orthorhombic VTiSi4(110) slab (#22), 4.0 Å film / rMS-RPBEl / calculated electronic band gap: 0.0 eV
ZnGaBi (F-43m), neutral N interstitial, 24-atom cell, from the pure elements / r2SCAN+SOC (remark: doubtful: it includes the strain energy of another functional's geometry) / E_form: 1.1 eV
cubic TaRhCuGa (#216), neutral copper vacancy, 32-atom cell / DFT (r2SCAN) / calculated HOMO-LUMO gap: 0.000 eV
PbSnO3 (C2/m), (100) surface, 12.6 Å film / DFT (r2SCAN) / ⟨d_NN⟩: 2.107 angstrom / distance between the top and bottom atomic planes of the slab: 10.85 angstrom / separation of the closest pair of atoms: 2.000 angstrom
rhombohedral Cs2K2HgAs2 (#166), neutral arsenic vacancy, 28-atom cell, from the pure elements / hybrid DFT (HSE06) (remark: doubtful: it includes the strain energy of another functional's geometry) / E_form: 2.2 eV
monoclinic dicadmium stannate(100) slab (#12), 10.0 Å film / DFT (PBEsol) / surface energy γ: 0.6 J/m^2
trigonal YSiTe3 (#162), freestanding sheet, 2 layers / optB88-vdW / E_vac − E_VBM: 5.8 eV
monoclinic Sb3As5Se12 (#6) / HSE06+D3 / density: 5.393 g cm⁻³ / ⟨d_NN⟩: 2.481 angstrom / a-axis length: 11.33 angstrom / b: 3.790 angstrom / cell length c: 12.10 angstrom / conventional unit cell angle β: 90.11 degrees
tetragonal MgRh4In3 (#139), thallium atom occupying an indium lattice site (site 1 of 2), 8.33% Tl / MVS / DOS within ~0.4 eV of E_F: 0.249 states/eV per atom
phenacite-type trigermanium tetranitride, zinc atom occupying a germanium lattice site, 1 in 18 / hybrid DFT (HSE06) / calculated maximum gap around the Fermi energy: 1.774 eV / calculated HOMO-LUMO gap: 0.000 eV / net μ_spin per cell: 2 μB / largest atomic spin magnetic moment: 0.631 μB
monoclinic ordered Hg0.5Zn0.5Se(010) slab (#8), 10.3 Å film / DFT (PBEsol) / electron affinity χ: 4.6 eV
Ba2CaFeO6 (Fm-3m) / hybrid DFT (HSE06) / largest atomic spin magnetic moment: 2.642 μB
tetragonal calcium wolframate (#88) / MACE-MPA-0 (machine-learned potential) / G_H: 12.85 GPa / Young's modulus (Voigt–Reuss–Hill average): 36.30 GPa / elastic modulus C11: 122.0 GPa / elastic modulus C12: 59.77 GPa / elastic modulus C13: 40.25 GPa / elastic modulus C33: 103.2 GPa; vs measured: shear modulus 37.23 GPa (tetragonal, 293 K, Hill average of measured adiabatic single-crystal elastic constants), Young's modulus 96 GPa, C11 143 GPa (single crystal, 293 K), C12 62.6 GPa (tetragonal, single crystal, 298 K), C13 41 GPa (scheelite, single crystal, 298 K), C33 130.2 GPa (300 K, ultrasound velocities)
tetragonal BeCN2(100) slab (#119), 11.8 Å film / DFT (r2SCAN) / E_vac − E_VBM: 6.3 eV
orthorhombic ZrNbO4F (#17), chlorine atom occupying an oxygen lattice site (next to 1 Nb), 1 in 16 / SevenNet-0 (machine-learned potential) / substitutional energy: 1.8 eV
hexagonal Ca5Mg (#189), neutral calcium vacancy (next to 9 Ca and 3 Mg), 36-atom cell / hybrid DFT (HSE06) / DOS within ~0.4 eV of E_F: 0.824 states/eV per atom
hexagonal BaAu3Ga2 (#191), indium atom occupying a gold lattice site, 1 in 18 / r2SCAN+SOC / DOS within ~0.4 eV of E_F: 0.398 states/eV per atom
cubic calcium fluorotitanate(001) slab (#225), 8.2 Å film / hybrid DFT (HSE06) / E_vac − E_VBM: 11.1 eV
monoclinic Na2Li2NpO5 (#8) / DFT (r2SCAN) / compression modulus: 65 GPa
monoclinic Ti2ZrMoSe8 (#12), freestanding sheet, 2 layers / DFT (r2SCAN) / DOS within ~0.2 eV of E_F: 0.272 states/eV per atom / spin polarisation in the vicinity of the Fermi level: 72.91 % / largest atomic spin magnetic moment: 1.601 μB
orthorhombic Ba3SrMg2S4Br4 (#38) / DFT (r2SCAN) / mixing enthalpy with respect to I4/mmm Ba2MgS2Br2 and I4/mmm Sr2MgS2Br2: 1.404 meV per atom
rhombohedral magnesium zirconium trioxide (#161) / SG4 / average volume per atom: 11 Å³ per atom
Y2Rh2In (Immm), (010) surface, 5.8 Å film / hybrid DFT (HSE06) / calculated electronic band gap: 0.0 eV
orthorhombic Ag2BiO3 (#34), mercury atom occupying a silver lattice site (3-fold site), 1 in 8 / PBEsol+D3(BJ) / calculated maximum gap around the Fermi energy: 0.669 eV / calculated HOMO-LUMO gap: 0.000 eV; vs measured: undoped Ag2BiO3 (orthorhombic Pnn2): band gap 1.25 eV (ceramic, spectroscopic ellipsometry)
Ag2Cu5 (I4/mmm), (100) surface, 6.9 Å film / MGGAC / calculated electronic band gap: 0.0 eV
tetragonal SrNbIr(100) slab (#129), 9.1 Å film / hybrid DFT (HSE06) (remark: doubtful: it includes the strain energy of another functional's geometry) / surface energy γ: 1.4 J/m^2
trigonal BaSbAs (#156) / MVS / DOS within ~0.2 eV of E_F: 0.184 states/eV per atom / avg. Fermi velocity v_F: 5.813 10⁵ m/s
hexagonal Li2IrSi3(10-10) slab (#194), 4.3 Å film / HSE12 (remark: doubtful: it includes the strain energy of another functional's geometry) / surface energy γ: 1.0 J/m^2
tetragonal Ir2Ni4GaSi (#115), antimony atom occupying a silicon lattice site, 1 in 4 / DFT (PBEsol) (remark: doubtful) / net μ_spin per cell: 4.752 μB
triclinic BaHfSe3 (#2) / SCAN+rVV10 (remark: doubtful: it includes the strain energy of another functional's geometry) / formation energy from the elements: -1.8 eV/atom
Ti2TaNbC2 (P3m1), neutral Nb vacancy (site 1 of 2), 48-atom cell, from the pure elements / PET-OMAD-S (machine-learned potential) / E_form: 4.9 eV
LaCuNiGe2 (P4/nmm), (100) surface, 6.3 Å film / MACE-MPA-0 (machine-learned potential) / surface energy γ: 1.2 J/m^2